DFT results

CoCu3Pt4 (P4/mmm) / MACE-MPA-0 (machine-learned potential) (remark: without LO-TO splitting) / highest-frequency Γ mode without LO–TO splitting 218 cm⁻¹
CoNiSn6 (R-3) / SevenNet-0 (machine-learned potential) / lowest optical phonon frequency at Γ (imaginary shown as negative) 12.35 cm⁻¹
TiVO4 (P212121) / SevenNet-0 (machine-learned potential) / V/N 11.0 Å³ per atom
wurtzite-derived Mg2PN3, -1.2% uniaxial deformation along [010] / DFT (r2SCAN) / V/N 10.7 Å³ per atom [observed: unstrained Mg2PN3 (Cmc21): volume 10.87 Å³/atom (diffraction)]